Calculated properties

At the GGA-PBEsol level, SrPb3 (Pm-3m) shows a volume of 30 Å³/atom. As measured, SrPb3 (P4/mmm) has a volume of 30.84 Å³/atom (diffraction).
According to r2SCAN+rVV10, 1T-VSeS has a volume of 19 Å³/atom.